Computed values

When infinite-layer CuCaO₂ is calculated with r2SCAN+U+rVV10, the calculated Kane energy parameter of the lowest vertical band-to-band transition is 0.00 eV and the calculated optical absorption edge minus bandgap is 0.97 eV. When AgSe (#61) (temperature: 300, bands: hse06, carriers: holes, doping: 19) is calculated with r2SCAN's bands fitted to HSE06's (with spin-orbit coupling), the E_CBM − E_VBM of the bands used (HSE06+SOC) is 1.19 eV. We ran r²SCAN on NiGeO4 (P2/m) (no spin) and found that its calculated minimum vertical gap between the valence and conduction bands is 0.39 eV. When Hf₂Mg₃N₄ (#166) is calculated with r²SCAN, the bandwidth of hyperbolic dispersion is 0.07 eV, the chroma C* is 14, the CIE 1976 lightness (L*) is 45, the color coordinate a* is 10, the b* (yellowness/blueness) is -9 and the lowest plasma energy Ep over electric-field directions is 1.48 eV. When the (100) face of Al₃In₂Sb₅ (#119) is calculated with r2SCAN+rVV10, the E_surf is 0.7 J m-2. When NbAlCaO₅ (#9) is calculated with PBE0, the total magnetic moment per atom is 0.0 μB/atom. We ran r2SCAN+rVV10 on CuCsSeS₃ (#198) and found that its crystal density is 3.49 g/cm³, its ΔE vs. competing phases is 52 meV per atom and its energy of cohesion is 3.31 eV per atom. We ran r²SCAN on lithium calcium orthophosphate (#173) and found that its V/N is 12 Å^3/atom. Measurements on LiCaPO4 (P31c) find a volume of 11.63 Å³/atom (diffraction). We ran r²SCAN on Sc₂LiO₃ (#164) (spin-orbit: if heavy) and found that its ω_log (r2SCAN, with any SOC correction) is 15.8 meV, its r2SCAN London penetration depth λL in the clean limit, including any SOC correction is 84 nm, its intrinsic coherence length ξ0 (r²SCAN, SOC-corrected where applicable) is 12 nm, its relative spread of the superconducting gap over the Fermi surface (r2SCAN, with any SOC correction) is 53 % and its product λ⟨ω²⟩ of EPC constant and mean square phonon frequency in r2SCAN, with any SOC correction is 847 meV². We ran r²SCAN on Zr₂NH₂ (#164) and found that its compression modulus is 187 GPa. We ran r²SCAN on BiSnLa (#63) and found that its ΔEf is -0.8 eV per atom. When the (100) face of Al₂CoCu₃O₆ (#12) (no spin) is calculated with r²SCAN, the E_surf is 1.2 J m-2. When CdAgPt₂ (#139) (spin-orbit: if heavy) is calculated with the Boltzmann equation for a metal (r2SCAN, scaled by Ziman's formula, with PBEsol's spin-orbit correction), the phonon contribution to the resistivity at 77 K from Ziman's formula with the r2SCAN functional and any spin-orbit coupling (SOC) correction is 1.20 micro-ohm cm. We ran r²SCAN on SrKI₃ (#161) and found that its calculated band gap is 4.7 eV. When RhBO₃ (#182) is calculated with Boltzmann equation in r2SCAN, the off-diagonal share of the lattice thermal conductivity at 300 K from r2SCAN Boltzmann transport is 0.00 %, the highest-to-lowest directional ratio of lattice thermal conductivity κl at 300 K obtained by solving the BTE with r2SCAN force constants is 1.04, the lowest directional κL at 300 K (r2SCAN, phonon BTE) is 44.65 W/(m K), the average relative linewidth ⟨Γ/ω⟩ at 300 K from the r2SCAN phonon Boltzmann equation is 0.60 % and the average lattice thermal conductivity at 300 K from the Boltzmann transport equation with r2SCAN is 45.30 W/(m K). When SiBAs (#44) is calculated with r²SCAN, the V/N is 16 Å^3/atom.